Simulation summary

Mg2Zn2SnSiO8 [Imm2] / hybrid DFT (HSE06) / calculated band gap 3.80 eV
AsNbPTa [Imm2], (100) slab, 10.1-Å-thick slab / DFT (PBE) / work function 4.79 eV
AlH3 [Pnnm] / DFT (r2SCAN) / calculated band gap 3.78 eV [expt.: AlH3 (R-3c): optical gap = 3.72 eV (powder, UV-vis diffuse reflectance absorption edge)]
BiCuOSe [P4/nmm], bromine on the selenium site, 1 out of 8 / DFT (PBE) / substitution energy 0.11 eV
Al3InP4 [P-43m] / PET-OMat-S (machine-learned potential) / bulk modulus 75 GPa
pyrite-type PdSe2, (111) slab, 3.6-Å-thick slab / DFT (PBE) / work function 5.12 eV [expt.: PdSe2 (puckered pentagonal layered, Pbca): work function = 4.88 eV (film, 20 layers, Kelvin probe force microscopy)]
Ge4Se2SnTe3 [Cm] / HSE06@PBE / calculated band gap 0.30 eV
AgNi2Sn [Fm-3m], (110) slab, 4.3-Å-thick slab / DFT (PBEsol) / density of states within about 0.2 eV of the Fermi level 0.548 states/eV per atom
AlAsIn2P2 [Cm], (010) slab, 10.3-Å-thick slab / DFT (r2SCAN) / ionization potential 5.47 eV
BiInS3 [Cm] / PET-OMat-S+D3(BJ) (machine-learned potential) / bulk modulus 38 GPa
pyrite IrO2, (001) slab, 4.9-Å-thick slab / DFT (r2SCAN) / density of states within about 0.2 eV of the Fermi level 0.774 states/eV per atom
Cd2HgSeTe2 [Imm2], (010) surface, 6.9 Å film / DFT (LDA) / calculated band gap 1.16 eV
Hf2MgO5 [Cmcm], (001) slab, 10.4-Å-thick slab / DFT (PBE) / ionization potential 5.44 eV
ordered GaSb0.5As0.5 [Pmm2], sulfur on the arsenic site (site 2 of 2), 1 out of 6 / DFT (PBE) / lattice constant a 4.257 Å / lattice constant b 12.76 Å / lattice constant c 5.955 Å / mean distance from the doped site to its 4 nearest neighbours 2.543 Å / change in volume per atom 0.621 %
AuPb4Rh [I422], (100) slab, 10.7-Å-thick slab / DFT (PBE) / density of states within about 0.2 eV of the Fermi level 0.581 states/eV per atom
ordered Hf0.5Ti0.5Se2 [P-3m1], neutral oxygen in an interstitial position, 24-atom supercell / PBE+D3(BJ) / largest shift of a host atom 1.048 Å
HfTaNb2N4 [P3m1], (11-20) surface, 4.5 Å film / PET-MAD-S 1.6 (machine-learned potential) / surface energy 2.73 J/m2
A15 BiNb3 / PET-OMat-S (machine-learned potential) / longitudinal speed of sound in a polycrystal 4.343 km/s / transverse speed of sound in a polycrystal 1.907 km/s / elastic Debye temperature 237.5 K
AuPd [P4/nmm] / DFT (PBE) (remark: doubtful) / density of states within about 0.4 eV of the Fermi level 0.777 states/eV per atom
Fe2MoTi [P4/mmm], (110) slab, 4.2-Å-thick slab / PET-OMat-S (machine-learned potential) / surface energy 2.31 J/m2
InS4Tl3 [I422] / mBJ / calculated band gap 0.65 eV
CsBrF6 [R-3] / r²SCAN+D3(BJ) / calculated smallest direct gap 4.261 eV
2H-CSi, (10-10) slab, slab thickness 5.4 Å, H-passivated / DFT (PBE) / ionization potential 5.07 eV
PbSeSnTe [R3m], (11-20) slab, 8.8-Å-thick slab / HSE06@PBE / ionization potential 4.80 eV